First-principles data

Cu2GeHgSSe3 (space group Cm, no. 8) by r2SCAN -> formation energy -0.32 eV/atom
Ti2Ta2Ru3Cu (space group R3m), (11-20) surface, 10.9 Å film by HSE06 -> density of states within about 0.2 eV of the Fermi level 0.387 states/eV per atom
Mg3Rh2RuSn3 (space group P-62m, no. 189), (10-10)-oriented surface, 19.5 Å thick film by PBEsol -> work function 4.25 eV
RbPtO6I (space group P312) by HSE06 -> theoretical widest gap near the Fermi level 3.959 eV, theoretical gap between filled and empty levels 3.959 eV
Se3TeWZr (space group P-3m1, no. 164), In(Zr), 16.7% In doping by SCAN -> density of states within about 0.4 eV of the Fermi level 0.241 states/eV per atom
Ga2InZr2 (space group P4/mbm, no. 127), neutral V(Zr), pure-element reservoirs, 30-atom supercell by PBEsol -> formation energy 2.56 eV
Ge2La5Te (space group Fmmm, no. 69), neutral V(Ge) (site 1 of 2), pure-element reservoirs, 32-atom supercell by r2SCAN+SOC (remark: doubtful: it includes the strain energy of another functional's geometry) -> formation energy 2.74 eV
AgCl3Mg (space group P-31m, no. 162), (10-10)-oriented surface, 11.4 Å thick film by PET-OMat-S (machine-learned potential) -> surface energy 0.16 J/m2
Al3InO8Zn2 (space group R-3m, no. 166), Cd(In), 1 out of 4 by r2SCAN+rVV10 -> net spin moment of the cell 1 μB, largest spin moment on one atom 0.119 μB
wurtzite gallium phosphide (space group P63mc, no. 186), Li(Ga), 1 out of 18 by mBJ -> theoretical widest gap near the Fermi level 2.190 eV, theoretical gap between filled and empty levels 0.000 eV; vs experiment: GaP (P63mc): band gap 2.19 eV (nanostructure, film, 10 K, photoluminescence excitation)
T′-La2CuO4 (space group I4/mmm) by vdW-DF3-opt2 -> density of states within about 0.4 eV of the Fermi level 0.255 states/eV per atom
cubic BaO3Os, neutral V(Os), supercell of 35 atoms by r2SCAN -> mean outward shift of the defect site's first shell of neighbours 0.198 Å, largest shift of a host atom 0.200 Å
Br2Cl4MnTl2 (space group I4/mmm, no. 139) by evGW@r2SCAN -> theoretical band gap 2.86 eV
Hf3O11Sr4Ti (space group Pm, no. 6) by r2SCAN -> density of states within about 0.4 eV of the Fermi level 0.153 states/eV per atom, energy of mixing from Sr4Ti4O11 and Sr4Hf4O11 in the Pmm2 structure 7.210 meV/atom
Sc2ZrPd (space group P4/mmm) by r2SCAN+SOC -> volume 20.7 Å³/atom
Al2GaHf3NiPd2 (space group Amm2, no. 38) by r2SCAN -> lattice constant a 3.451 Å, lattice constant b 12.20 Å, lattice constant c 7.097 Å, density 10.34 g/cm³, mean distance to the nearest neighbour 2.616 Å, shortest distance between two atoms 2.451 Å